Calculations on Cs₃Rb₂CuSb₂ (R-3m, no. 166) with HSE06 yield a theoretical least direct gap of 2.07 eV.
With HSE06, we obtain for NaYCl₄ (Imma, no. 74) a theoretical least direct gap of 5.73 eV.
Calculations on LiLaTi₂O₆ (R32, no. 155) with HSE06 yield a theoretical least direct gap of 3.81 eV.
With HSE06, we obtain for Rb₇I₅ (R3m, no. 160) a theoretical least direct gap of 0.47 eV.
Calculations on Na₄SiSe₄ (P4₂/nmc, no. 137) with r2SCAN+rVV10 yield a theoretical least direct gap of 2.88 eV.
Calculations on Ti₂(CN₂)N₂ (P-3m1, no. 164) with HSE06 yield a theoretical least direct gap of 2.63 eV.
With HSE06, we obtain for NaCaAs (P-62m, no. 189) a theoretical least direct gap of 1.59 eV and a density of 3.13 g/cm³.
Calculations on BiInTe₃ (P3m1, no. 156) with rev-vdW-DF2 yield a theoretical least direct gap of 0.85 eV.
Calculations on Gd2Cl3 (C2/m) with r2SCAN+rVV10 yield a theoretical least direct gap of 0.69 eV. Experimentally, it has a band gap of 0.85 eV (electrical measurements).
Calculations on Li₂FeO₃ (Fddd, no. 70) with r2SCAN+U yield a theoretical least direct gap of 0.98 eV.
With r2SCANh, we obtain for La₃ONSe₂ (C2/m, no. 12) a theoretical least direct gap of 2.85 eV, a density of 5.93 g/cm³ and an energy above competing phases of 6 meV/atom.
Calculations on Pb₂TiMoO₇ (Ima2, no. 46) with r2SCAN yield a theoretical least direct gap of 1.15 eV.
With HSE06, we obtain for Zn2TaN3 (R-3m) a theoretical least direct gap of 1.42 eV, a density of 8.42 g/cm³ and an energy above competing phases of 103 meV/atom.
With HSE06, we obtain for RbCdAs (P4/nmm) a theoretical least direct gap of 0.81 eV.
Calculations on Ba₄Mo₉S₂₂ (P-1, no. 2) with r2SCAN yield a theoretical least direct gap of 0.11 eV.
Calculations on BaBeO2 (I-42d) with HSE06 yield a theoretical least direct gap of 5.53 eV and a density of 5.92 g/cm³.
With HSE06, we obtain for CsCdBr₃ (I4/mcm, no. 140) a theoretical least direct gap of 1.92 eV. In the lab, CsCdBr3 (P63/mmc) shows an optical gap of 4.1 eV (experimental value quoted from earlier work).
With HSE06, we obtain for CsK2Sb (Fm-3m) a theoretical least direct gap of 1.56 eV, a density of 3.39 g/cm³ and an energy above competing phases of -5 meV/atom. Measurements on CsK2Sb (Fm-3m) find a band gap of 1.0 eV.
Calculations on Hg₃Au₂S₄ (Pban, no. 50) with HSE06 yield a theoretical least direct gap of 2.36 eV.
With HSE06, we obtain for Li₆AlMoO₇F (F-43m, no. 216) a theoretical least direct gap of 1.34 eV.
With PBE0, we obtain for ordered Sr₀.₅Ca₀.₅HfO₃ (R3, no. 146) a theoretical least direct gap of 6.89 eV, a density of 7.20 g/cm³ and an energy above competing phases of 19 meV/atom.
With HSE06, we obtain for GeI₂ (P6₃mc, no. 186) a theoretical least direct gap of 2.62 eV. Experiment gives GeI2 (P-3m1) a band gap of 2.59 eV (optical measurement).
Calculations on CsBiSc₂Se₆ (Cm, no. 8) with HSE06+D3 yield a theoretical least direct gap of 2.02 eV, a density of 5.62 g/cm³ and an energy above competing phases of 63 meV/atom.
Calculations on NaCuNiF₆ (R3, no. 146) with r2SCAN+U yield a theoretical least direct gap of 1.55 eV.